First-principles data

compound & space group & system & theory & remark & result & experiment \\
\hline
ferroelectric NaNO$_{2}$ & - & neutral vacancy on the sodium sublattice, 32-atom simulation cell & DFT (PBE) & - & total magnetization of the cell 1 μ_B; maximum site-projected spin moment 0.149 μ_B & - \\
FeSb$_{2}$ & Pnnm, no. 58 & (001) slab, 4.7 Å thick layer & DFT (PBEsol) & doubtful & work function φ 4.39 eV & - \\
CdCuS$_{2}$ & P3m1, no. 156 & (11$\bar{2}$0) slab, 3.8 Å thick layer & MACE-MPA-0 (machine-learned potential) & - & surface energy 0.17 J/m² & - \\
Sc$_{2}$TaNbO$_{8}$ & Immm, no. 71 & - & DFT (PBEsol) & - & bulk modulus K 201 GPa & - \\
Li4ZrTiO6 & C2 & - & DFT (PBE) & - & computed largest energy gap near the Fermi level 3.039 eV; computed gap between the highest occupied and lowest unoccupied levels 3.039 eV & - \\
Si2CGe & P3m1 & - & DFT (PBE) & - & DOS within ~0.4 eV of E$_{F}$ 0.218 states/eV per atom & - \\
vacancy-ordered double perovskite Cs$_{2}$PtI$_{6}$ & - & - & HSE06@PBE & - & computed band gap 1.09 eV & band gap 1.3 eV (powder, experimental gap) \\
InGaP$_{2}$ & Pmn2$_{1}$, no. 31 & (100) slab, 8.0 Å thick layer & MACE-MPA-0+D3(BJ) (machine-learned potential) & - & surface energy 0.76 J/m² & - \\
Ga$_{4}$AlP$_{2}$N$_{3}$ & Cm, no. 8 & - & r2SCAN meta-GGA & - & directionally averaged hole effective mass (harmonic mean) 0.425 m_0 & - \\
Pb$_{2}$SeTe & Pmc2$_{1}$, no. 26 & (110) slab, 12.7 Å thick layer & DFT (PBEsol) & - & ionisation energy 4.54 eV & - \\
berndtite (SnS$_{2}$) & P$\bar{3}$m1, no. 164 & nanosheet, 5 layers thick & PBE0@PBE & - & computed band gap 2.89 eV & SnS2 (P-3m1): band gap 2.27 eV (monolayer) \\
Cu & - & film, in (001) orientation,, thickness of about 11 Å, with substitution of the outermost Cu by Pt & DFT (PBEsol) & - & ⟨d$_{NN}$⟩ 2.528 Å; z$_{max}$ − z$_{min}$ of the atomic positions 9.269 Å; distance from a substituent to the closest unsubstituted atom of the slab 2.648 Å & - \\